DFT results

| Crystal | Space group | System | Theory | Remark | Result | experiment |
|---|---|---|---|---|---|---|
| Pb3CGe2 | P3m1, No. 156 | - | PET-OMat-S (machine-learned potential) | - | volume 29 Å³ per atom | - |
| Ta2NbVC3 | R3m, No. 160 | at 10 GPa | PBE | - | volume 11 Å³ per atom | - |
| ordered CdSe0.25Te0.75 | P3m1, No. 156 | +2% biaxial strain in the (0001) plane, other dimensions held | r²SCAN | - | computed band gap 0.8 eV | - |
| FeCoAgPb | F-43m, No. 216 | - | PBE | - | energy of formation 0.5 eV per atom | - |
| Ti3SiO8 | C2/m, No. 12 | +1.6% biaxial strain in the (001) plane | HSE06 | - | computed smallest direct gap 2.889 eV | - |
| PbZnS2 | Cm, No. 8 | +1.5% biaxial strain in the (010) plane, other dimensions held | PBEsol | - | mean electron mass 0.21 electron masses | - |
| KLaPbNbO6 | F-43m, No. 216 | at 2.5 GPa | PBEsol | doubtful | density 6.590 g/cm³ | - |
| In2Al2P3As | R3m, No. 160 | on the lattice of In2Ga2P3As | WC | - | computed smallest direct gap 0.947 eV | - |
| CdGe2SiTe5 | P3m1, No. 156 | - | rev-vdW-DF2 | - | volume 27 Å³ per atom | - |
| ordered Ta0.25Nb0.75N | R-3m, No. 166 | at 1.5 GPa | PBEsol | - | change in volume -0.437 % | - |
| TiNbCo6 | P4/mmm, No. 123 | -1% uniaxial strain along [001] | PBEsol | - | density of states within about 0.2 eV of the Fermi level 1.095 states/eV per atom; energy relative to the unstrained cell 0.893 meV/atom; uniaxial stress, positive in tension -2.274 GPa | - |
| Al2O3 | Pna21 | - | PBE | - | computed smallest direct gap 5.141 eV | Al2O3 (R-3c): band gap 8.8 eV |
| ordered W0.25Mo0.75S2 | Pmm2, No. 25 | -1.2% biaxial strain in the (010) plane | HSE06@PBE | - | computed smallest direct gap 1.823 eV | - |
| YSc2Ga3N6 | Cm, No. 8 | on the lattice of YSc2In3N6 | PBE | - | computed band gap 1.5 eV | - |
| Au2AgSn | P-6m2, No. 187 | - | r²SCAN | - | density of states within about 0.2 eV of the Fermi level 0.488 states/eV per atom; mean Fermi velocity 7.991 10⁵ m/s | - |
| ordered Si3.5Ge0.5C3 | R3m, No. 160 | at 4 GPa | rev-vdW-DF2 | - | computed band gap 0.0 eV | - |
| TiNb2Si6 | C222, No. 21 | - | PET-OMat-S (machine-learned potential) | - | volume 15 Å³ per atom | - |
| ordered Hf0.75Zr0.25O2 | P-4m2, No. 115 | +3% biaxial strain in the (110) plane | PET-OMAD-S (machine-learned potential) | - | energy relative to the unstrained cell 22.65 meV/atom; mean in-plane stress, positive in tension 10.27 GPa | - |
| Ir3AlPb2I2 | Imm2 | - | rev-vdW-DF2 | - | energy of formation 0.1 eV per atom | - |
| In2Ga4P5As | Cm, No. 8 | -2.4% uniaxial strain along [100] | PBEsol | - | volume 22 Å³ per atom | - |
| NbPtSe2Te2 | Pm, No. 6 | - | rev-vdW-DF2 | - | computed band gap 0.0 eV | - |
| TaWS4 | Cm, No. 8 | +1.2% uniaxial strain along [100] | PBE+D3(BJ) | doubtful: the average over energy may be far from the value at the Fermi level itself, and can even change the other way | density of states within about 0.4 eV of the Fermi level 0.322 states/eV per atom | - |
| ordered Si0.5Ge0.5 | P3m1, No. 156 | at 2 GPa | HSE06 | - | computed smallest direct gap 1.223 eV | - |
| Pb5C3Ge2 | P3m1, No. 156 | - | optB88-vdW | - | density of states within about 0.2 eV of the Fermi level 0.268 states/eV per atom | - |
| Sb3GaSe4Te2 | - | 2D sheet, +6% biaxial strain in its plane | PET-OMAD-S+D3(BJ) (machine-learned potential) | - | lowest optical phonon at the zone centre (negative if imaginary) 29.80 cm⁻¹ | - |
| Pb2AuTaO6 | Fm-3m, No. 225 | - | PBEsol | - | density of states within about 0.2 eV of the Fermi level 0.264 states/eV per atom | - |
| HfZrO4 | R-3m | - | vdW-DF-cx | - | energy of formation -3.7 eV per atom | - |
| Sc2Pd3Al3 | P-4m2 | +2.25% biaxial strain in the (001) plane, other dimensions held | PBE | - | density of states within about 0.2 eV of the Fermi level 0.772 states/eV per atom | - |
| SnSi5C6 | P3m1, No. 156 | -1.2% biaxial strain in the (0001) plane | GLLB-SC | - | computed smallest direct gap 2.986 eV | - |
| scheelite-type CaMoO4 | I41/a | - | PBE | - | lowest optical phonon at the zone centre (negative if imaginary) 110.7 cm⁻¹; mean electronic relative permittivity 3.877; long-wavelength refractive index (mean over directions) 1.969; birefringence (extraordinary less ordinary index) 0.005 | refractive index 1.974 (powellite, tetragonal, at 589 nm), size of the birefringence 0.011 (powellite, at 589 nm) |
| inverse Heusler Mn2CoGe | - | +1% uniaxial strain along [001], other dimensions held | PBEsol | doubtful | density of states within about 0.2 eV of the Fermi level 0.839 states/eV per atom; mean Fermi velocity 1.228 10⁵ m/s; spin polarisation near the Fermi level 96.58 %; largest spin moment on one atom 2.677 μB; energy relative to the unstrained cell 0.849 meV/atom; uniaxial stress, positive in tension 2.702 GPa | - |
| Ta2WC3 | C2/m, No. 12 | - | PET-MAD-S 1.6 (machine-learned potential) | - | volume 11 Å³ per atom | - |